Ta4Fe2S5Se5 [Cm], non-spin-polarized | RPBE | calculated bandgap energy 0.00 eV
SnFe2Si [P-6m2] | DFT (PBEsol) | a 5.102 angstrom | cell parameter along the c axis 7.798 angstrom | crystallographic density Dx 7.324 g/cm^3 | mean distance to the closest neighbouring atom 2.413 angstrom | distance from iron to the closest atom in its first coordination shell 2.347 angstrom | longest Fe bond length in the first coordination shell 2.613 angstrom
Na2SiO3 (sodium metasilicate) [Cmc2_1], +2.4% (010) biaxial strain, out-of-plane dimension fixed | DFT (PBEsol) (remark: doubtful) | harmonic mean of the directional hole effective masses 3.280 mₑ
ScGa2InN4 [P-42m] | DFT (PBE) | volume 13.4 Å³/atom
cubic perovskite lead metastannate [Pm-3m] | HSEsol | calculated bandgap energy 2.50 eV; vs observed: PbSnO3 (Fd-3m): band gap 2.8 eV (powder, UV-vis diffuse reflectance)
Cd2CaPbO4 [P4/mmm] | DFT (PBEsol) | crystallographic density Dx 7.381 g/cm^3 | mean distance to the closest neighbouring atom 2.289 angstrom | a 4.304 angstrom | cell parameter along the c axis 6.512 angstrom | average distance from the Pb site to its 8 nearest neighbors 2.760 angstrom
Ga5InTe6, sheet, +2.4% equibiaxial in-plane strain | r2SCAN+D3(BJ) | harmonic mean of the directional hole effective masses 0.532 mₑ
AlZnCuFe [P4mm], under 8 GPa | DFT (PBE) | volume 12.2 Å³/atom
Mo4S3Se5 [Pm], ε_[100] = +1%, uniaxial | SCAN | calculated bandgap energy 0.84 eV
monoclinic indium monoselenide | r2SCAN+D3(BJ) | volume 26.9 Å³/atom
Sn2CuPd [Pnnm] | SevenNet-0 (machine-learned potential) | frequency of the lowest Γ-point optical mode (negative values denote imaginary frequencies) 41.25 cm⁻¹
PtCo6Fe [P4/mmm] | EAM (force field) | frequency of the lowest Γ-point optical mode (negative values denote imaginary frequencies) 113.5 cm⁻¹
ZnSnTe2, sheet, -1.5% equibiaxial in-plane strain | HSE06@PBE (remark: doubtful) | electron affinity 4.38 eV
TiCO4 [Cmmm] | DFT (PBEsol) | formation energy from the elements -1.08 eV/atom
BiCuSeO [P4/nmm], -0.8% uniaxial strain along [100] | DFT (PBE) | volume 17.6 Å³/atom
HfHgNSb [P3m1] | DFT (PBEsol) | Fermi-surface average of vF 2.330 10⁵ m/s
cubic perovskite HgCsCl3, ε_[110] = +1.5%, uniaxial | MACE-MPA-0 (machine-learned potential) | volume 31.8 Å³/atom; vs observed: unstrained HgCsCl3 (Pm-3m): volume 32.20 Å³/atom (diffraction)
monoclinic KO3Cl [P2_1/m] | LAK | volume 16.2 Å³/atom; vs observed: volume 17.05 Å³/atom (diffraction)
NiCo2S4 (nickel cobalt sulfide) [Fd-3m] | DFT (PBEsol) | a 9.193 angstrom | crystallographic density Dx 5.212 g/cm^3 | mean distance to the closest neighbouring atom 2.159 angstrom | distance from sulfur to the closest atom in its first coordination shell 2.135 angstrom | longest S bond length in the first coordination shell 2.218 angstrom; vs observed: a = 9.387 Å (X-ray powder diffraction)
BiHg2Cl [R3m] | DFT (PBE) | a 4.977 angstrom | cell parameter along the c axis 21.46 angstrom | crystallographic density Dx 6.987 g/cm^3 | mean distance to the closest neighbouring atom 2.889 angstrom
Ga3As2Sb [Imm2], -2% biaxial strain in the (100) plane | DFT (PBEsol) | volume 24.1 Å³/atom
MoW3S8 [Imm2] | PBE+D3(BJ) | a 3.153 angstrom | lattice constant b 24.23 angstrom | cell parameter along the c axis 5.461 angstrom | crystallographic density Dx 7.198 g/cm^3 | mean distance to the closest neighbouring atom 2.404 angstrom | distance from tungsten to the closest atom in its first coordination shell 2.399 angstrom
ScAuO2 [P6_3/mmc], (0001)-plane biaxial strain: -1.5% | DFT (PBEsol) (remark: doubtful) | mean distance to the closest neighbouring atom 2.054 angstrom | distance from oxygen to the closest atom in its first coordination shell 2.041 angstrom
orthorhombic NiGe [Pnma] | PET-MAD-S 1.6 (machine-learned potential) | volume 13.3 Å³/atom; vs observed: volume 13.40 Å³/atom (diffraction)
rutile stannic oxide, (001)-plane biaxial strain: -0.8% | rigid-ion Morse (force field) | frequency of the lowest Γ-point optical mode (negative values denote imaginary frequencies) 163.1 cm⁻¹
FeSe (ferrous selenide), sheet, +2% equibiaxial in-plane strain | PET-OMAD-S (machine-learned potential) | frequency of the lowest Γ-point optical mode (negative values denote imaginary frequencies) 140.1 cm⁻¹
Mo2WTaN2 [P2_1/m], [100] axis strained by +3%, remaining dimensions unchanged | rev-vdW-DF2 | near-Fermi-level density of states (DOS, window half-width ≈ 0.4 eV) 0.338 states/eV per atom
BaTiCO [P3m1] | SevenNet-0 (machine-learned potential) (remark: doubtful: it relaxed to a cell whose proportions differ from the given one's by over 8%) | bulk modulus B 86 GPa
BiCuF4 [Cmmm] | DFT (PBE) | lattice constant b 7.337 angstrom | crystallographic density Dx 5.965 g/cm^3
Nb3Hf3C2N4 [C2/m] | r2SCAN meta-GGA | near-Fermi-level density of states (DOS, window half-width ≈ 0.4 eV) 0.333 states/eV per atom
Ta2O5 (tantalum(V) oxide) [I4/mmm] | DFT (PBEsol) | effective mass of electrons 0.39 mₑ
CsCuClI [P4/mmm] | PET-OMAD-S (machine-learned potential) | volume 37.7 Å³/atom